Simulation summary

We ran GGA-PBEsol on delafossite AgInO2 (remark: without LO-TO splitting) and found that its ω_max(Γ) is 602 1/cm. As measured, it has a highest zone-centre phonon of 614 cm⁻¹ (3-layer polytype, powder, Raman). When tetragonal IrRhNiAl3 (P4mm, tetragonal) is calculated with GGA-PBEsol (remark: without LO-TO splitting), the ω_max(Γ) is 418 1/cm. When trigonal AuAg2Sn (P3m1, trigonal) is calculated with GGA-PBEsol (remark: without LO-TO splitting), the ω_max(Γ) is 163 1/cm. We ran GGA-PBEsol on trigonal MoSi3C4 (P3m1, trigonal) (remark: without LO-TO splitting) and found that its ω_max(Γ) is 831 1/cm. When cubic ReO3 (Pm-3m) (-2.25% uniaxial strain along [110]) is calculated with r²SCAN (remark: without LO-TO splitting), the ω_max(Γ) is 747 1/cm. When wurtzite BP (P63mc) is calculated with GGA-PBEsol (remark: without LO-TO splitting), the ω_max(Γ) is 807 1/cm. In the lab, BP (zinc blende, F-43m) shows a highest zone-centre phonon of 794 cm⁻¹ (300 K, Raman scattering). We ran r²SCAN on VMo3N4 (P-6m2) (remark: without LO-TO splitting) and found that its ω_max(Γ) is 589 1/cm. When orthorhombic ordered Si0.5Ge0.25Sn0.25 (Pmm2, orthorhombic) is calculated with r²SCAN (remark: without LO-TO splitting), the ω_max(Γ) is 451 1/cm. When B2 RuSi is calculated with GGA-PBEsol (remark: without LO-TO splitting), the ω_max(Γ) is 242 1/cm. We ran SevenNet-0 (machine-learned potential) on tetragonal Ag2InAu (P4/mmm, tetragonal) (remark: without LO-TO splitting) and found that its ω_max(Γ) is 127 1/cm. When trigonal InAl2N3 (P3m1, trigonal) is calculated with PET-OMAD-S (machine-learned potential) (remark: without LO-TO splitting), the ω_max(Γ) is 777 1/cm. We ran GGA-PBEsol on rhombohedral ordered In0.5Sc0.5N (R3m, rhombohedral) (remark: without LO-TO splitting) and found that its ω_max(Γ) is 587 1/cm. When rhombohedral BeZnS2 (R3m, rhombohedral) is calculated with GGA-PBEsol (remark: without LO-TO splitting), the ω_max(Γ) is 574 1/cm. When tetragonal Cd2BeSe3 (I-4m2, tetragonal) is calculated with GGA-PBEsol (remark: without LO-TO splitting), the ω_max(Γ) is 471 1/cm. When fluorite CeO2 (ε_[111] = -2%, uniaxial) is calculated with GGA-PBEsol (remark: without LO-TO splitting), the ω_max(Γ) is 439 1/cm. As measured, unstrained CeO2 (cubic fluorite, Fm-3m) has a highest zone-centre phonon of 462 cm⁻¹ (powder, Raman spectroscopy). We ran SevenNet-0 (machine-learned potential) on trigonal RuAgPt2 (P3m1, trigonal) (remark: without LO-TO splitting) and found that its ω_max(Γ) is 204 1/cm. When hexagonal ordered Zr0.5Ti0.5N (P-6m2, hexagonal) (at the lattice parameters of ZrMoN2) is calculated with r²SCAN (remark: doubtful; without LO-TO splitting), the ω_max(Γ) is 546 1/cm. We ran r²SCAN on hexagonal W2CSi (P-6m2, hexagonal) (remark: without LO-TO splitting) and found that its ω_max(Γ) is 613 1/cm. We ran GGA-PBEsol on rhombohedral NaTiS2 (R-3m, rhombohedral) (remark: without LO-TO splitting) and found that its ω_max(Γ) is 397 1/cm. When hcp Hf (P63/mmc, hexagonal) is calculated with GGA-PBE (remark: without LO-TO splitting), the ω_max(Γ) is 97 1/cm. When A15 Mo3Ir (at the lattice parameters of Nb3Ir) is calculated with CHGNet 0.3.0 (machine-learned potential) (remark: without LO-TO splitting), the ω_max(Γ) is 94 1/cm. When cubic ZrPtGe (F-43m, cubic) (ε_[110] = -1%, uniaxial) is calculated with SevenNet-l3i5 (machine-learned potential) (remark: without LO-TO splitting), the ω_max(Γ) is 190 1/cm. We ran GGA-PBEsol on CrB-type CaSi (Cmcm, orthorhombic) (remark: without LO-TO splitting) and found that its ω_max(Γ) is 382 1/cm. As measured, CaSi (Cmcm) has a highest zone-centre phonon of 355.9 cm⁻¹ (film, micro-Raman at room temperature). When fluorite-type CoSi2 (Fm-3m) (-0.75% uniaxial strain along [001]) is calculated with GFN1-xTB (tight binding) (remark: without LO-TO splitting), the ω_max(Γ) is 339 1/cm. We ran GFN1-xTB (tight binding) on rock salt TiN (ε_[111] = +1.6%, uniaxial) (remark: without LO-TO splitting) and found that its ω_max(Γ) is 281 1/cm. When antiperovskite Sc3BIn (Pm-3m) is calculated with GGA-PBEsol (remark: without LO-TO splitting), the ω_max(Γ) is 458 1/cm. We ran GGA-PBEsol on rock salt LaSe (ε_biax = +0.5% in the (001) plane) (remark: without LO-TO splitting) and found that its ω_max(Γ) is 189 1/cm. When trigonal ScInAlN3 (P3m1, trigonal) is calculated with GGA-PBE (remark: without LO-TO splitting), the ω_max(Γ) is 648 1/cm. We ran GGA-PBEsol on trigonal ordered In0.5Ga0.5N (P3m1, trigonal) (remark: without LO-TO splitting) and found that its ω_max(Γ) is 646 1/cm. When B2 TiRu (ε_biax = +0.5% in the (001) plane) is calculated with MACE-MPA-0 (machine-learned potential) (remark: without LO-TO splitting), the ω_max(Γ) is 206 1/cm. We ran PET-OMAD-S (machine-learned potential) on rock-salt ScAs (Fm-3m) (remark: without LO-TO splitting) and found that its ω_max(Γ) is 235 1/cm. We ran GGA-PBEsol on cubic CdTe (ε_biax = +2% in the (001) plane) (remark: without LO-TO splitting) and found that its ω_max(Γ) is 139 1/cm. In the lab, unstrained CdTe (F-43m) shows a highest zone-centre phonon of 141 cm⁻¹ (Raman scattering).